First-principles data

RhAs [Pnma] | SevenNet-l3i5 (machine-learned potential) | volume per atom 16.0 Å3/atom [experimental value: volume 15.09 Å³/atom (diffraction)]
Al6C3N2 [R-3m], Ti substituting for Al (next to 1 N), 1 in 24 | r2SCAN meta-GGA (remark: doubtful: the moment doesn't fit the electron count, so bands are partly filled on this k-mesh) | calculated occupied-unoccupied gap 0.000 eV
In2TeS [R3m, No. 160] | HSE06+D3 | calculated min. direct gap 1.049 eV
La2NiSn4 [Amm2, No. 38], (010)-oriented surface, 9.0 Å thick layer | DFT (PBEsol) | workfunction 3.90 eV
Cd3ZnS4 [R3m, No. 160], (11-20)-oriented surface, 8.1 Å thick layer | DFT (PBEsol) | CBM depth below vacuum 4.23 eV
LuCuAs2 [P4/nmm, No. 129], (100)-oriented surface, 9.5 Å thick layer | r2SCAN+SOC | workfunction 4.53 eV
TlKS [Pnma, No. 62] | DFT (PBEsol) | effective mass of electrons 0.57 m0
CoNi4Cu3 [P3m1, No. 156], (11-20)-oriented surface, 3.7 Å thick layer | SevenNet-0 (machine-learned potential) | surface energy 1.91 J/m^2